According to optB88-vdW, the TiPdGe (10-10) surface (space group #189) (7.6-Å-thick slab) has a theoretical band gap of 0.00 eV.
Experimentally, SnO2 (Pbcn) has a band gap of 3.74 eV (film, optical transmission). At the DFT (r2SCAN) level, the α-PbO2-type tin dioxide (001) surface (space group #60) (10.5-Å-thick slab) shows a theoretical band gap of 1.08 eV.
When bulk LiTaO3 (R3c) is measured, the band gap is 4.7 eV. According to HSE06@PBE, the ferroelectric lithium tantalate (11-20) surface (10.4-Å-thick slab) has a theoretical band gap of 5.28 eV.
Experiment gives bulk Al2O3 (θ, C2/m) a band gap of 7.4 eV. According to HSE06@PBE, the theta-alumina (001) surface (22.0-Å-thick slab) has a theoretical band gap of 4.58 eV.